Simulation summary

| compound | space group | system | theory | remark | result | expt. |
|---|---|---|---|---|---|---|
| Pb3MgSe2Te2 | #160 | - | GFN1-xTB (tight binding) | - | V/N 26.2 Å³/atom | - |
| Rb2CdF2Cl2 | #139 | at 4.5 gigapascals | PBEsol | - | lowest zone-center optical phonon frequency (negative if imaginary) 57.30 cm^-1; mean clamped-ion dielectric constant 2.851; n_avg (long-wavelength limit, mean over directions) 1.688; ne − no 0.067 | - |
| KAlSeS | #5 | - | PET-MAD-S 1.6 (machine-learned potential) | doubtful: the cell and its end members may not have kept one structure | formation energy referenced to the C2 phases of KAlS2 and KAlSe2 5.751 meV/atom | - |
| BaSrPb2Sb2O | Imm2 | - | HSE06 | - | maximum zone-centre phonon frequency ω_max of the modelled cell 287.9 cm^-1 | - |
| Li2SrGeSe2S2 | #42 | - | r2SCAN | without LO-TO splitting | highest phonon wavenumber at q = 0 (without LO–TO splitting) 392 cm^-1 | - |
| Fr2ZnTe2 | #72 | - | PBEsol | - | VRH shear modulus G 5.84 GPa; isotropic Young's modulus in the Voigt–Reuss–Hill (VRH) scheme 15.61 GPa; isotropic Poisson ratio (VRH) 0.336; polycrystalline P-wave velocity 1.994 km s⁻¹; polycrystalline shear wave velocity 0.991 km s⁻¹ | - |
| TaMo6 | #166 | - | r2SCAN+D3(BJ) | - | electronic density of states near the Fermi level (within about 0.2 eV) 0.472 states/eV per atom | - |
| BeO | P42/mnm | +2.4% biaxial strain in the (100) plane | r2SCAN | - | V/N 7.4 Å³/atom | unstrained BeO (P42/mnm): volume 6.97 Å³/atom (diffraction) |
| Cu2CdSnS2Te2 | Fmm2 | - | LDA | - | V/N 24.3 Å³/atom | - |
| KCN | Pmmn | - | DD-PBE0 | - | computed min. direct gap 10.25 eV | - |
| wurtzite GaP | #186 | ε_biax = +2.4% in the (10-10) plane | r2SCAN | - | V/N 21.0 Å³/atom | unstrained GaP (F-43m): volume 20.24 Å³/atom (diffraction) |
| Sc3In2YN6 | #164 | - | PET-OMAD-S (machine-learned potential) | - | bulk modulus 177 GPa | - |
| La2ScAg3 | #123 | - | PBEsol | - | computed E_gap 0.00 eV | - |
| MgSn2 | P-62m | - | r2SCAN | - | ħω_p (directional average) 7.699 eV; intraband plasma energy for polarisation parallel to the basal plane 7.889 eV; Drude plasma energy ħω_p along the c axis 7.304 eV; orientation-averaged ρλ product 9.571 10⁻¹⁶ Ω m²; ρ0λ within the basal plane 9.423 10⁻¹⁶ Ω m²; ρλ product along [001] 9.883 10⁻¹⁶ Ω m² | - |
| K2MgZnF6 | #225 | - | PBEsol | - | V/N 13.0 Å³/atom | - |
| Ru3PdAl4 | #47 | - | PBEsol | - | ΘD (elastic) 521.3 K | - |